formula & space group & case & expt. & functional & remark & maximum zone-center phonon frequency (no LO-TO splitting) [cm-1] \\
\hline
orthorhombic Cs$_{2}$Cu$_{2}$Cl$_{2}$IBr & Amm2, No. 38 & ε_[001] = +1.5%, uniaxial & - & PBEsol & without LO-TO splitting & 253 \\
trigonal LiYTe$_{2}$ & P$\bar{3}$m1, No. 164 & - & - & SG4 & without LO-TO splitting & 311 \\
tetragonal Bi$_{2}$O$_{2}$Te & I4/mmm, No. 139 & - & - & PET-OMAD-S (machine-learned potential) & without LO-TO splitting & 376 \\
AgCuAsO4 & I-4 & - & - & PBEsol & without LO-TO splitting & 738 \\
Rb2AuBr & P4/mmm & - & - & r2SCAN & without LO-TO splitting & 98 \\
monoclinic K$_{2}$GaInO$_{4}$ & P2/m, No. 10 & - & - & HSE06 & without LO-TO splitting & 551 \\
orthorhombic Zr$_{6}$Cr$_{3}$Ir$_{2}$Au & Cmmm, No. 65 & - & - & SevenNet-0 (machine-learned potential) & without LO-TO splitting & 241 \\
orthorhombic Ga$_{2}$Al$_{2}$As$_{3}$Sb & Cmm2, No. 35 & ε_[010] = +1%, uniaxial & - & HSE06 & without LO-TO splitting & 363 \\
AlSnTe3 & P-31m & -2% biaxial strain in the (0001) plane & - & r²SCAN+rVV10 & without LO-TO splitting & 293 \\
rhombohedral V$_{4}$Cr & R$\bar{3}$m, No. 166 & under an applied pressure of 12 GPa & - & PET-OMAD-S (machine-learned potential) & without LO-TO splitting & 293 \\
trigonal Li$_{3}$LaBi$_{2}$ & P$\bar{3}$m1, No. 164 & - & - & r2SCAN & without LO-TO splitting & 348 \\
orthorhombic RbTlGeCl$_{5}$Br & Imm2, No. 44 & - & - & PBEsol & without LO-TO splitting & 300 \\
tetragonal Al$_{3}$N$_{2}$As & I$\bar{4}$m2, No. 119 & - & - & r2SCAN & without LO-TO splitting & 639 \\
orthorhombic TiCuZnAl & Pmmm, No. 47 & - & - & r2SCAN & without LO-TO splitting & 374 \\
tetragonal VCu & P4/nmm, No. 129 & under an applied pressure of 16 GPa & - & PBEsol & without LO-TO splitting & 298 \\
trigonal Ni$_{2}$Ga$_{2}$Sn & P$\bar{3}$m1, No. 164 & -4.5% (0001) biaxial strain & - & HSE03 & without LO-TO splitting & 255 \\
orthorhombic SnO$_{2}$ & Pnma, No. 62 & - & SnO2 (rutile, P42/mnm): highest zone-centre phonon = 779.2 cm⁻¹ (powder, Raman) & HSE06 & without LO-TO splitting & 667 \\
rhombohedral CsIF$_{6}$ & R$\bar{3}$m, No. 166 & - & - & r2SCAN & without LO-TO splitting & 569 \\
monoclinic NaAgF$_{2}$ & P2$_{1}$/m, No. 11 & ε_[100] = +2%, uniaxial & - & r2SCAN & without LO-TO splitting & 314 \\
trigonal Ba$_{3}$HfZrTiO$_{9}$ & P3m1, No. 156 & -1% (0001) biaxial strain & - & HSE06 & without LO-TO splitting & 815 \\
orthorhombic KNO$_{2}$ & Amm2, No. 38 & - & - & PBEsol & without LO-TO splitting & 1323 \\
tetragonal Sr$_{3}$PbS$_{4}$ & P4/mmm, No. 123 & - & - & PBEsol & without LO-TO splitting & 240 \\
cubic CsRbHgTe & F$\bar{4}$3m, No. 216 & - & - & PBEsol & without LO-TO splitting & 78 \\
monoclinic PbCdSn$_{2}$Se$_{4}$ & P2/m, No. 10 & - & - & PBEsol & without LO-TO splitting & 152 \\